| formula | symmetry | system | measured | method | remark | result |
|---|---|---|---|---|---|---|
| Ca6Se3S2 | C2/m | - | - | DFT-LDA | doubtful: it includes the strain energy of another functional's geometry | enthalpy of mixing ΔH_mix from the C2/m end members Ca6S5 and Ca6Se5 6.196 meV atom⁻¹ |
| RuPtCuAl | F-43m | - | - | N12 | - | formation energy -0.4 eV per atom |
| Mg2In3GaO8 | R-3m | -2.4% biaxial strain parallel to (11-20) | - | r²SCAN | - | mean atomic volume 12 Å³ per atom |
| ordered Hf0.5Ti0.5Ga | P4/mmm | - | - | r²SCAN | - | formation energy -0.5 eV per atom |
| KNa2AuSe2 | Pnnm | - | - | N12 | - | mean atomic volume 27 Å³ per atom |
| Ru3As2 | P-3m1 | - | - | GGA-PBEsol | without LO-TO splitting | ω_max(Γ) 297 cm^-1 |
| Ga3PSb2 | I-4m2 | at 1.5 GPa | - | r²SCAN | - | frequency of the lowest Γ-point optical mode (negative values denote imaginary frequencies) 67.61 cm^-1; mean κ_lat (T = 300 K) 21.18 W m-1 K-1; phonon thermal conductivity perpendicular to the c-axis at room temperature 23.04 W m-1 K-1; direction-averaged lattice contribution to the thermal conductivity at room temperature with every element isotopically pure 21.72 W m-1 K-1 |
| YAgSe2 | P-3m1 | - | - | PET-OMAD-S+D3(BJ) (machine-learned potential) | - | formation energy -1.2 eV per atom |
| CsCu2BiCl6 | R-3 | uniaxially strained by -1% along [0001] | - | RS-DDH | - | calculated smallest direct gap 4.635 eV |
| AcHgO6I | P312 | - | - | LDA (VWN) | - | calculated smallest direct gap 1.504 eV |
| RuAl2 | Fddd | +1% biaxial strain parallel to (100) | unstrained RuAl2 (Fddd): band gap = 0.3 eV (polycrystal, 95% dense, Arrhenius fit of resistivity above 500 K) | HSE | - | calculated energy band gap 0.5 eV |
| ordered Ba0.25Ca0.75S | Cmmm | +4.5% shear deformation between [001] and [100] | - | r²SCAN | - | static relative permittivity 14 |